Computed values

Within HSE06, ruthenium on the silicon site (Ru_Si) in chalcopyrite-type ZnSiP2 (10% Ru) is found to have a lattice constant a of 5.398 Å, a lattice constant c of 10.49 Å, a mean distance from the doped site to its 4 nearest neighbours of 2.250 Å and a change in volume per atom of 0.073 %.
Zn2Ni2Co4C [P4/mmm] was studied in PBEsol, where its lattice constant a equals 3.641 Å, its lattice constant c equals 7.120 Å, its density equals 8.725 g/cm³, its mean distance to the nearest neighbour equals 2.140 Å, its mean distance from Ni to its nearest neighbour equals 1.898 Å and its mean distance from Co to its nearest neighbour equals 2.143 Å.
Within r2SCAN, palladium on the tin site (Pd_Sn) in δ-SnAu [P63/mmc] (25% Pd) is found to have a lattice constant a of 4.212 Å, a mean distance from the doped site to its 6 nearest neighbours of 2.785 Å and a change in volume per atom of -5.034 %.
Within r2SCAN, SnTi2HfS8 [C2/m] is found to have a lattice constant a of 12.44 Å, a lattice constant b of 7.005 Å and a lattice constant c of 7.359 Å.
Ni2Ce2Mg [P4/mbm] was studied in PBEsol, where its lattice constant a equals 7.446 Å, its lattice constant c equals 3.537 Å, its density equals 7.145 g/cm³, its mean distance to the nearest neighbour equals 2.783 Å and its shortest distance between two atoms equals 2.719 Å. When it is measured, a = 7.596, c = 3.767 Å (X-ray diffraction).
Within r2SCAN, phosphorus on the tellurium site (P_Te) (next to 2 Cd and 2 Zn) in ordered Cd0.6Zn0.4Se0.2Te0.8 [F222] (1 in 12) is found to have a lattice constant a of 6.187 Å, a lattice constant b of 6.212 Å, a lattice constant c of 31.60 Å, a mean distance from the doped site to its 4 nearest neighbours of 2.417 Å and a change in volume per atom of -2.434 %.
Within r2SCAN, rock-salt TaC [Fm-3m] is found to have a lattice constant a of 4.468 Å. Experiment gives it a = 4.454 Å (NaCl type, powder, 300 K, X-ray diffraction).
Zn6S4SeTe [Cm] was studied in r2SCAN, where its lattice constant a equals 13.04 Å, its lattice constant b equals 3.937 Å and its lattice constant c equals 11.09 Å.
Within r2SCAN, nitrogen on the oxygen site (N_O) (site 2 of 3) in Mg3CaO4 [Pmmm] (1 in 16) is found to have a lattice constant a of 3.075 Å, a lattice constant b of 4.449 Å, a lattice constant c of 6.210 Å, a mean distance from the doped site to its 6 nearest neighbours of 2.204 Å and a change in volume per atom of 0.983 %.
Within PBEsol, As substituting for Ge in GeSi7 [R-3m] (under +0.8% of biaxial strain in the (0001) plane ({111} on the underlying cubic axes), 25% As) is found to have a lattice constant a of 4.953 Å, a lattice constant c of 24.84 Å, a mean distance from the doped site to its 6 nearest neighbours of 2.572 Å and a change in volume per atom of 0.222 %.
Within r2SCAN, aluminum on the gallium site (Al_Ga) (site 5 of 6) in Ga6InP2As5 [Imm2] (1 in 12) is found to have a lattice constant a of 4.001 Å, a lattice constant b of 4.008 Å, a lattice constant c of 39.79 Å, a mean distance from the doped site to its 4 nearest neighbours of 2.425 Å and a change in volume per atom of 0.074 %.
Pd substituting for Sn in Cu2ZnSnS4 [I-4] (1 in 4) was studied in r2SCAN, where its lattice constant a equals 5.422 Å, its lattice constant c equals 10.60 Å, its mean distance from the doped site to its 4 nearest neighbours equals 2.347 Å and its change in volume per atom equals -1.756 %.